* CdScGaSe2Te2 in C2: DFT-PBEsol calculated band gap 1.37 eV
* NaBGeO4 in I-4: DFT-PBEsol (remark: without LO-TO splitting) highest-frequency Γ mode without LO–TO splitting 929 cm-1
* H2SeCl in P1: HSE06+D3(BJ) average volume per atom 19.7 Å^3/atom
* Au2AgCu in Immm: r²SCAN+rVV10 (remark: doubtful: it includes the strain energy of another functional's geometry) E_form -0.03 eV atom⁻¹
* Ta4W4TiRu in P-1: DFT-r2SCAN E_form -0.13 eV atom⁻¹
* In3P2Sb in I-4m2: DFT-PBEsol E_form -0.12 eV atom⁻¹
* HgBe7S5Se3 in P3m1: DFT-HSE06 calculated band gap 2.13 eV
* In2GaBSb2P2 in Pmm2: PBEsol+D3 calculated band gap 0.00 eV
* NbPt3 in Pm-3m: N12 (remark: without LO-TO splitting) highest-frequency Γ mode without LO–TO splitting 164 cm-1
* cubic GaN, +3% shear strain between [110] and [001]: DFT-r2SCAN εs 10.0 [measured: unstrained GaN (zincblende, F-43m): static permittivity = 9.4 (300 K)]
* NaAgZnSnS4 in I-4: DD-r²SCANH+SOC calculated band gap 2.50 eV
* Mg3Zn5Ge4 in P-43m: DFT-PBEsol density of electronic states g(E) within roughly 0.4 eV on either side of the Fermi level 0.155 states/eV per atom, maximum zone-centre vibrational frequency of the computational cell 268.3 cm-1
* GeSiO4 in Cmmm, at 16 GPa: PET-OMAD-S (machine-learned potential) average κL at 300 K 72.05 W/m·K, average κL at 300 K (isotopically pure) 77.31 W/m·K
* CdV2Te4 in C2/m, on the lattice of MgV2Te4: HSE12 total magnetic moment per atom 0.57 μB/atom
* RuPdGa2 in Fm-3m: DFT-HSE06 lowest optical phonon frequency at Γ (imaginary shown as negative) 164.7 cm-1
* Rb3ClBr2 in P-3m1: HSE06+BSE binding energy of the first direct exciton 1.116 eV, lowest bright exciton energy 4.366 eV, 589 nm refractive index with excitonic contributions included 1.732
* BaMgSbH in P3m1: DD-RSH-CAM calculated direct gap Eg,dir 2.731 eV
* LaRh2B2C in I4/mmm: DFT-r2SCAN density ρ 8.077 g/cm^3, mean nearest-neighbour distance 1.948 Å, lattice constant a 3.884 Å, cell length c 10.31 Å, average distance from the C site to its 2 nearest neighbors 1.501 Å [measured: a = 3.896, c = 10.247 Å (polycrystal, powder X-ray diffraction)]
* NaCuAsO4 in I-4: DFT-HSE06 total magnetic moment per atom 0.14 μB/atom
* Nb4V3WAl4 in P2/m: DFT-PBEsol bulk modulus B0 179 GPa
* YCa2SbO6 in R3: DFT-HSE06 calculated direct gap Eg,dir 5.876 eV
* NbCoNiAl in F-43m, at 6 GPa: SevenNet-l3i5 (machine-learned potential) (remark: without LO-TO splitting) highest-frequency Γ mode without LO–TO splitting 248 cm-1
* CoPdNi4 in P3m1: EAM (force field) bulk modulus B0 166 GPa
* Mg5SSe4 in R3m: DD-RSH-CAM calculated direct gap Eg,dir 4.466 eV
* Cu2Al2SeS3 in C2: DFT-r2SCAN hole effective mass (harmonic mean over directions) 0.716 m_0
* LiVCoAl in F-43m, -2.4% biaxial strain in the (001) plane: PBEsol+DMFT largest long-lived d-shell local moment in the paramagnetic state 0.037 Bohr magnetons, maximum instantaneous local moment of a d shell 1.917 Bohr magnetons
* Mg2ScPd3 in P4/mmm, +3% uniaxial strain along [110]: PET-OMAD-S (machine-learned potential) E_strain 4.285 meV/atom, uniaxial tensile stress (negative in compression) 3.120 GPa
* BeS in P4_2/mnm, +0.5% uniaxial strain along [001]: DFT-r2SCAN average volume per atom 15.2 Å^3/atom
* TiIrCu4 in F-43m: r²SCAN-L density of electronic states g(E) within roughly 0.2 eV on either side of the Fermi level 0.808 states/eV per atom
* VPd7 in I4/mmm, +2% uniaxial strain along [110]: PET-OMAD-S (machine-learned potential) E_strain 3.300 meV/atom, uniaxial tensile stress (negative in compression) 3.522 GPa
* Sc4GaC2Sb in P-6m2: AM05 (remark: doubtful: the average over energy may be far from the value at the Fermi level itself, and can even change the other way) density of electronic states g(E) within roughly 0.2 eV on either side of the Fermi level 0.402 states/eV per atom
* NbCuIn2 in P4/mmm: OFR2 density of electronic states g(E) within roughly 0.2 eV on either side of the Fermi level 0.260 states/eV per atom, average band velocity magnitude at EF 6.093 10⁵ m/s